First-principles data

Formula & Space group & Case & Functional & Volume [Å³/atom] & lab value \\
\hline
Ge1 Se3 & P2$_{1}$/m, No. 11 & - & DFT (LDA) & 23.2 & - \\
O4 Sn2 Ti1 & P4$_{2}$/mbc, No. 135 & - & DFT-r2SCAN & 15.4 & - \\
C2 N2 Nb1 Ti3 & R$\bar{3}$m, No. 166 & at 12 GPa & PET-MAD-S 1.6 (machine-learned potential) & 9.7 & - \\
Mo4 Sc1 Ta1 & C2/m, No. 12 & - & DFT-r2SCAN & 16.8 & - \\
As3 Mo2 & C2/m, No. 12 & +1% uniaxial strain along [001] & DFT-r2SCAN & 17.5 & - \\
Mg3Zn4Si2 & P-62m & - & DFT-r2SCAN & 16.6 & - \\
Mo2 Pt2 Ta3 Ti1 & I4mm, No. 107 & - & mBEEF & 16.0 & - \\
MnP-type iridium monosilicide & - & +1% biaxial strain in the (001) plane & TM & 14.0 & unstrained IrSi (Pnma): volume = 13.99 Å³/atom (diffraction) \\